Simulation summary

Compound, Space group, System, Functional, Remark, Result, measured
Ti3Zr2N5, R-3m, "neutral vacancy on the Ti sublattice (VTi) (site 1 of 2), pure-element reservoirs, 40-atom supercell", r2SCAN, -, ΔEf 3.6 eV, -
SnSSe, C2/m, "two-dimensional (2D) nanosheet, 2 monolayers", LDA+SOC, -, IP 6.3 eV, -
GaAlSc3N5, Imm2, -, r2SCAN, -, V/N 10 Å^3/atom, -
LaAlGe (lanthanum aluminum germanide), I4_1md, -, revPBE, doubtful, average DOS within approximately ±0.2 eV of the Fermi level 0.226 states/eV per atom, -
NiTiGe, Pnma, "(001) facet, film thickness 10.5 Å", r2SCAN, -, computed band-gap energy 0.0 eV, -
Ge3C5, P-43m, -, PBE, -, "empirically predicted hardness HV 26.63 GPa; vL (polycrystal) 8.902 km/s; speed of sound (shear waves, polycrystal) 5.631 km/s; θD from elastic constants 845.7 K", -
AlGa3As3Sb, P3m1, "(11-20) facet, film thickness 6.2 Å", PBE+D4, -, IP 5.0 eV, -
Co3Pt2Cu3, P4mm, -, r2SCAN, doubtful: it includes the strain energy of another functional's geometry, E_f -0.1 eV atom⁻¹, -
KI (potassium iodide), -, "film with its surfaces parallel to the (001) planes, ca. 11 Å thick", HSE06@PBE, -, IP 6.4 eV, -
CdTiO3 (cadmium metatitanate), R3c, -, HSE06, -, computed band-gap energy 4.1 eV, "CdTiO3 (Pnma): band gap 2.8 eV (powder, diffuse reflectance)"
Cd6Te5Se, P31m, -, PBEsol, -, computed band-gap energy 0.4 eV, -
WReS2TeSe, Pm, -, r2SCAN+rVV10, doubtful: it includes the strain energy of another functional's geometry, E_f -0.4 eV atom⁻¹, -
stannite-type copper cadmium tin selenide, -, "substitutional Ga impurity at the Sn site (GaSn), site fraction 1/4", SevenNet-l3i5 (machine-learned potential), -, energy of substitution -0.4 eV, -
Zn6Eu3AsP5, P31m, -, PBEsol, -, V/N 19 Å^3/atom, -
vaesite (nickel disulphide), -, "substitutional Co impurity at the Ni site (CoNi), site fraction 1/8", MACE-MPA-0 (machine-learned potential), -, energy of substitution -0.3 eV, -
Sn3SiGe4, P-43m, "neutral interstitial Cu atom (Cu_i), pure-element reservoirs, 32-atom supercell", LDA, doubtful: it includes the strain energy of another functional's geometry, ΔEf 1.3 eV, -
SnTiBa2O6, Fm-3m, -, LDA, -, static dielectric constant 27, -
Ga2NAs, P3m1, "(11-20) facet, film thickness 3.6 Å", r2SCAN, doubtful: it includes the strain energy of another functional's geometry, surface energy per unit area 0.1 J/m^2, -
Zn2SeTe, P3m1, "neutral Zn vacancy (next to 1 Se and 3 Te), under +3% of biaxial strain in the (0001) plane, 36-atom cell", PBEsol, -, average outward breathing displacement of the defect's nearest neighbours -0.166 Å; largest host-atom relaxation distance 0.173 Å, -
Lu4IrCuZn2, R-3m, -, r2SCAN, doubtful, average DOS within approximately ±0.2 eV of the Fermi level 0.382 states/eV per atom, -
Zn6Cd3Mg3Se11S, P31m, -, PBEsol, -, ρ 4.821 g cm⁻³; average nearest-neighbor distance ⟨dNN⟩ 2.470 Å; lattice parameter a 7.082 Å; cell length c 13.50 Å; average bond length from S to its 4 closest atoms 2.410 Å; average bond length from Se to its 4 closest atoms 2.526 Å, -
Al3Ga3P2As4, P3m1, -, r2SCAN, doubtful: it includes the strain energy of another functional's geometry, E_f -0.6 eV atom⁻¹, -
CrZnTe2, R-3m, "(11-20) surface, 3.9 Å film", PBEsol, not the ground state, surface energy per unit area 0.5 J/m^2, -
Cu3InO2, P2, "(100) facet, film thickness 13.6 Å", LDA, -, E_vac − EF 4.4 eV, -
RuWO4, Cmmm, "(010) facet, film thickness 13.7 Å", vdW-DF-C09, -, average DOS within approximately ±0.2 eV of the Fermi level 0.464 states/eV per atom, -
m-zirconium oxide, -, "(001) facet, film thickness 10.6 Å", HSE06@PBE, -, IP 8.4 eV, -
ZnCd2Hg3S3Te3, Cm, -, r2SCAN+rVV10, -, computed band-gap energy 0.0 eV, -
Co2CaP2, I4/mmm, "(100) facet, film thickness 3.8 Å", LDA, doubtful: it includes the strain energy of another functional's geometry, surface energy per unit area 1.7 J/m^2, -
AgAlO2 (silver aluminium oxide), Pna2_1, -, SevenNet-l3i5+D3(BJ) (machine-learned potential), -, V/N 13 Å^3/atom, volume 12.73 Å³/atom (diffraction)
NiCoRu, P3m1, "(11-20) facet, film thickness 5.1 Å", vdW-DF-cx, -, net spin moment 0.7 μ_B/atom, -
Li2Si, R-3m, "substitutional Ge impurity at the Si site (GeSi), site fraction 1/8", r2SCAN, -, energy of substitution -0.4 eV, -
YAl3F12, Im-3m, -, SevenNet-l3i5 (machine-learned potential), -, V/N 14 Å^3/atom, -